Calculated properties

Calculations on a 2D sheet of Sb4SeTe5 (biaxial in-plane strain ε = +0.5%) with PET-MAD-S 1.6 (machine-learned potential) (remark: without LO-TO splitting) yield a highest-frequency Γ mode without LO–TO splitting of 184 cm⁻¹.

Calculations on As3CaLa3S [P-6m2, hexagonal] with MACE-MPA-0 (machine-learned potential) (remark: without LO-TO splitting) yield a highest-frequency Γ mode without LO–TO splitting of 273 cm⁻¹.

With PET-MAD-S 1.6 (machine-learned potential), we obtain for AsBiCd3 [Cmme, orthorhombic] (remark: doubtful: it relaxed to a cell whose proportions differ from the given one's by over 8%; without LO-TO splitting) a highest-frequency Γ mode without LO–TO splitting of 183 cm⁻¹.

With GGA-PBE, we obtain for L12 Ni3Pt (pressure: 6 GPa) (remark: without LO-TO splitting) a highest-frequency Γ mode without LO–TO splitting of 264 cm⁻¹.

With SevenNet-l3i5 (machine-learned potential), we obtain for AgIn4 [I4/mmm, tetragonal] (remark: without LO-TO splitting) a highest-frequency Γ mode without LO–TO splitting of 96 cm⁻¹.

With MACE-MPA-0 (machine-learned potential), we obtain for Cd2IrO6Sr [Fm-3m, cubic] (remark: without LO-TO splitting) a highest-frequency Γ mode without LO–TO splitting of 767 cm⁻¹.

Calculations on AcH2 [Fm-3m] (-2.25% uniaxial strain along [111]) with SevenNet-l3i5 (machine-learned potential) (remark: without LO-TO splitting) yield a highest-frequency Γ mode without LO–TO splitting of 934 cm⁻¹.

With MACE-MPA-0 (machine-learned potential), we obtain for PtRuW6 [P4/mmm, tetragonal] (remark: without LO-TO splitting) a highest-frequency Γ mode without LO–TO splitting of 120 cm⁻¹.

Calculations on Al2CoNb [I-4m2, tetragonal] with MACE-MPA-0 (machine-learned potential) (remark: without LO-TO splitting) yield a highest-frequency Γ mode without LO–TO splitting of 354 cm⁻¹.

With GGA-PBEsol, we obtain for HfO4Ti [I-4m2, tetragonal] (remark: without LO-TO splitting) a highest-frequency Γ mode without LO–TO splitting of 684 cm⁻¹.

With MACE-MPA-0+D3(BJ) (machine-learned potential), we obtain for N2OSiTi [Cc, monoclinic] (biaxially strained by -1.2% in the (001) plane) (remark: doubtful: it relaxed to a cell whose proportions differ from the given one's by over 8%; without LO-TO splitting) a highest-frequency Γ mode without LO–TO splitting of 959 cm⁻¹.

Calculations on AlB2InN4 [P3m1, trigonal] with PET-OMat-S (machine-learned potential) (remark: without LO-TO splitting) yield a highest-frequency Γ mode without LO–TO splitting of 1231 cm⁻¹.

With r²SCAN+D3(BJ), we obtain for BiClTe [P63mc, hexagonal] (remark: without LO-TO splitting) a highest-frequency Γ mode without LO–TO splitting of 196 cm⁻¹.

With GGA-PBE, we obtain for MgCdZnS3 [P3m1] (remark: without LO-TO splitting) a highest-frequency Γ mode without LO–TO splitting of 355 cm⁻¹.

Calculations on Be2HgS2Se [Imm2, orthorhombic] with SevenNet-0+D3(BJ) (machine-learned potential) (remark: without LO-TO splitting) yield a highest-frequency Γ mode without LO–TO splitting of 516 cm⁻¹.

With GGA-PBE, we obtain for O4TiZr [I-4m2, tetragonal] (biaxially strained by +3% in the (001) plane) (remark: without LO-TO splitting) a highest-frequency Γ mode without LO–TO splitting of 572 cm⁻¹. Experimentally, unstrained O4TiZr (alloy, Pbcn) has a highest zone-centre phonon of 799 cm⁻¹ (Raman spectroscopy).